Computed values

[revPBE+U] Mg2CrO4 (I4/mmm): magnetization M = 0.29 μ_B/atom
[PET-OMat-S (machine-learned potential)] Ga2AlP2As (P3m1): elastic stiffness c44 = 40.15 GPa
[TPSS] PbS2O5 (P21/c), +3% biaxial strain in the (001) plane (remark: doubtful): electron band mass = 1.56 mₑ
[MACE-MPA-0 (machine-learned potential)] MnP-type platinum monosilicide: volume per atom = 15.2 Å3/atom [lab value: volume = 14.79 Å³/atom (diffraction)]
[PBE] orthorhombic Na₃LiBrCl₃ (Imm2): E_form = -1.73 eV atom⁻¹
[PBE] TaRu2Al (P4/mmm), +1.8% shear strain between [100] and [001]: lowest optical phonon frequency at Γ (imaginary shown as negative) = 133.3 cm⁻¹
[PBE+D3(BJ)] trigonal Se (P3221), -1.5% uniaxial strain along [11-20]: computed direct band gap = 0.444 eV [lab value: unstrained Se (P3221): smallest direct gap = 1.95 eV (at an unstated temperature)]
[PBEsol] monoclinic CoAu₂AgSn₄ (P2/m), -0.5% uniaxial strain along [010]: volume per atom = 20.6 Å3/atom
[LDA] Sb4Se3Te3, sheet, +1.5% biaxial strain in its plane (remark: doubtful: the gap is so narrow that the bands may be inverted): directionally averaged hole effective mass (harmonic mean) = 0.461 mₑ
[PBE] beta-lithium alanate: electron band mass = 0.48 mₑ
[PBEsol] orthorhombic SnGe₃SSe₃ (Pmm2), at 8 GPa: largest Se–ligand distance in the first coordination shell = 2.855 Å, volumetric change = -10.91 %
[PBE] monoclinic WGeSi₂O₈ (C2/m), -0.5% uniaxial strain along [010]: elastic strain energy = 0.301 meV/atom, uniaxial tensile stress (negative in compression) = -1.918 GPa
[PET-OMat-S (machine-learned potential)] orthorhombic GaAl₂P₂Sb (Imm2): lowest optical phonon frequency at Γ (imaginary shown as negative) = 69.34 cm⁻¹
[r²SCAN] bcc indium metal: volume per atom = 26.6 Å3/atom [lab value: In (I4/mmm): volume = 25.49 Å³/atom (diffraction)]
[revPBE] B1 titanium(IV) carbide: elastic stiffness c44 = 164.1 GPa, νH = 0.212, longitudinal sound velocity vl (polycrystalline) = 9.929 km/s, vt (polycrystal) = 6.001 km/s, elastic-constant Debye temperature TD = 906.9 K [lab value: C44 = 177 GPa (single crystal), Poisson's ratio = 0.19, longitudinal speed of sound = 10.12 km/s (ceramic, ultrasonic pulse-echo), transverse speed of sound = 6.1 km/s (ceramic, 96% dense, pulse-echo ultrasonic), Debye temperature = 940 K (from elastic constants, per gram-atom basis, average or preferred value)]
[PBE] orthorhombic HfSiO₄ (hafnium(IV) silicate) (Cmmm): largest Hf–ligand distance in the first coordination shell = 2.109 Å